Computed values

Formula	Symmetry	System	Theory	Remark	Result	experimental value
LaScPt2	Amm2	on the lattice of LaYPt2	r2SCAN	without LO-TO splitting	highest Γ-point phonon frequency 152 cm^-1	-
GaAsSiS	P3m1	-	r²SCAN+D3(BJ)	-	directional harmonic mean hole mass ⟨1/mh*⟩⁻¹ 0.385 m₀	-
CdHgZn5Se7	R3m	-	r2SCAN	-	directional harmonic mean hole mass ⟨1/mh*⟩⁻¹ 0.342 m₀	-
SnAs2S2Te2	R3m	-	LDA	-	E_form -0.16 eV atom⁻¹	-
chalcopyrite CuInS2	-	pressurized to 1.5 GPa	MS0	-	calculated electronic band gap 0.40 eV	CuInS2 (chalcopyrite, I-42d) at ambient pressure: band gap 1.53 eV (single crystal, 300 K, spectroscopic ellipsometry)
GaB2N2P	I-4m2	biaxial ε∥ = -1%, (110) plane	SCAN	-	calculated smallest valence-to-conduction band gap at the same k-point 1.146 eV	-
MoPt2Cu	P4/mmm	-	r2SCAN	-	atomic volume 14.3 Å^3/atom	-
ordered PtS0.5Se1.5	Cm	-	rVV10	-	frequency of the lowest Γ-point optical mode (negative values denote imaginary frequencies) 86.89 cm^-1	-
Sc6O	P-31m	uniaxial [0001] strain of -1.5%	r2SCAN	-	DOS within ~0.2 eV of EF 1.407 states/eV per atom; total energy per atom referenced to zero strain 1.656 meV/atom; uniaxial stress (+ tensile, − compressive) -1.824 GPa	-
V2Pt3Zn	P4/mmm	uniaxial [001] strain of +1.5%	SevenNet-l3i5 (machine-learned potential)	-	frequency of the lowest Γ-point optical mode (negative values denote imaginary frequencies) 58.57 cm^-1	-
PbMgZn2Se2Te2	Cm	-	r2SCAN	-	directional harmonic mean hole mass ⟨1/mh*⟩⁻¹ 1.039 m₀; isotropic shear modulus μ (Hill approximation) 14.26 GPa; aggregate Young's modulus Y (VRH) 36.91 GPa; Poisson's ratio νH in the Hill approximation 0.294; longitudinal wave velocity of the polycrystalline aggregate 2.891 km s⁻¹	-
Sb4S2Te3Se	Pm	-	LDA	doubtful: it includes the strain energy of another functional's geometry	energy of mixing ΔE_mix (reference states: Sb2STe2 and Sb2SSe2, both in space group R-3m) 2.700 meV/atom	-
HfTiMoPd	P4mm	-	r²SCAN+SOC	-	atomic volume 16.9 Å^3/atom	-
InAl3N3P	P3m1	-	HSE06	-	atomic volume 13.8 Å^3/atom	-
Ga2Al2BAs5	R3m	-	r2SCAN	-	a-axis lattice constant 3.900 angstrom; unit-cell edge length c 47.96 angstrom; ρ_calc 4.565 g cm⁻³; average nearest-neighbor distance ⟨dNN⟩ 2.336 angstrom	-
GeBi4Te7	P-3m1	[1-100]–[0001] shear strain: +1.5%	GFN1-xTB (tight binding)	-	total energy per atom referenced to zero strain 0.760 meV/atom; shear component of the stress tensor 0.617 GPa	-
NiPTe	P3m1	-	MS2	-	DOS within ~0.2 eV of EF 0.355 states/eV per atom; average vF 7.967 10⁵ m/s	-
Sc2HfCu	P4/mmm	+1% uniaxial strain along [001]	BEEF-vdW	-	atomic volume 20.3 Å^3/atom	-
MoNbNi	Ima2	-	HSE06	-	calculated electronic band gap 0.00 eV	-
Ge2BiSbSe5	Cm	-	PBEsol	without LO-TO splitting	highest Γ-point phonon frequency 185 cm^-1	-
NbRuRhPt	Pmmm	at the lattice parameters of MoRuRhPt	PBEsol	-	λ 0.236; mean free path le of conduction electrons at room temperature 14.43 nm	-
B2CTe	I-42d	-	HSE06	-	calculated smallest valence-to-conduction band gap at the same k-point 0.989 eV	-
MgCdZn2S4	I-42m	-	MACE-MPA-0+D3(BJ) (machine-learned potential)	-	bulk modulus K 69 GPa	-
HfRuGa5	P4/mmm	-	PET-OMat-S (machine-learned potential)	-	atomic volume 17.2 Å^3/atom	-